| Crystal | Space group | Case | measured | Functional | Remark | Result |
|---|---|---|---|---|---|---|
| ThIr4B4 | P4_2/n | - | - | r2SCAN | - | net magnetic moment 0.00 μB/atom |
| CrB-type nickel monoboride | - | (110) slab, treated as non-magnetic | - | PBE | - | work function 4.79 eV |
| YPtP | P-6m2 | - | - | r2SCAN | - | net magnetic moment 0.00 μB/atom |
| Na2SnTeO6 | P6_322 | element: Na, temperature: 600, vacancies: 2 | - | PET-MAD corrected by r2SCAN, by classical dynamics | - | log10 of Na's tracer diffusion coefficient (or its upper limit) at 600 K with 2% of its sites empty, in dynamics under a potential corrected by DFT -5.75 cm²/s; log10 of Na's ionic conductivity (or its upper limit) at 600 K with 2% of its sites empty, in dynamics under a potential corrected by DFT -0.77 S/cm; activation energy of Na's diffusion with 2% of its sites empty, in dynamics under a potential corrected by DFT 0.02 eV |
| Hf2CuSb3 | P-4m2 | - | volume 22.03 Å³/atom (diffraction) | the learned potential PET-MAD, at its own relaxed structure and not DFT's | - | volume in a learned potential, at its own relaxed structure 21.83 Å³ per atom; formation energy in a learned potential, at its own relaxed structures -0.384 eV per atom; energy above rivals in a learned potential, at its own relaxed structures 59 meV per atom |
| CuBSeS | Pna21 | - | - | HSE06 | - | calculated least direct gap 3.04 eV |
| Na3ScBr6 | P2_1/c | - | - | HSE06 | - | net magnetic moment 0.00 μB/atom |
| La2CoGaO6 | R-3 | element: O, temperature: 1200, vacancies: 2 | - | PET-MAD corrected by r2SCAN+U, by classical dynamics | an upper limit | log10 of O's tracer diffusion coefficient (or its upper limit) at 1200 K with 2% of its sites empty, in dynamics under a potential corrected by DFT -7.37 cm²/s; log ionic conductivity of O (or its upper limit) at 1200 K with 2% of its sites empty -1.89 log₁₀ of S/cm |
| TlCuSiTe4 | I-4 | - | - | HSE06 | - | calculated least direct gap 0.79 eV |
| Sc4O4SeS | P-3m1 | - | - | r2SCAN+rVV10 | - | formation energy -3.33 eV/atom |
| Ru2VSi | P4/mmm | - | - | r2SCAN | - | largest atomic moment 1.07 μB; magnetisation 0.00 T; size of the spin polarisation at Fermi level 0.0 %; lead of parallel spins over the best other order -4.8 meV per magnetic atom |
| Bi2ZnO6 | P-31m | - | Bi2ZnO6 (P42/mnm): band gap 1.8 eV (approximate, n-type conducting) | HSE06 | - | calculated least direct gap 1.16 eV |
| L12 YPt3 | Pm-3m | - | - | r2SCAN | - | density 16.28 g/cm³; energy above competing phases -78 meV/atom; cohesive energy 6.35 eV/atom; states at Fermi level 0.72 per eV per atom |
| CdZrMo2S6 | P6_3/mcm | - | - | r2SCAN | - | formation energy -1.10 eV/atom |
| TiRh2Cu | P4/mmm | - | - | r2SCAN | - | volume 13.4 Å³/atom |
| Si2O3Cl2 | P321 | - | - | r2SCAN+rVV10 | - | formation energy -2.46 eV/atom |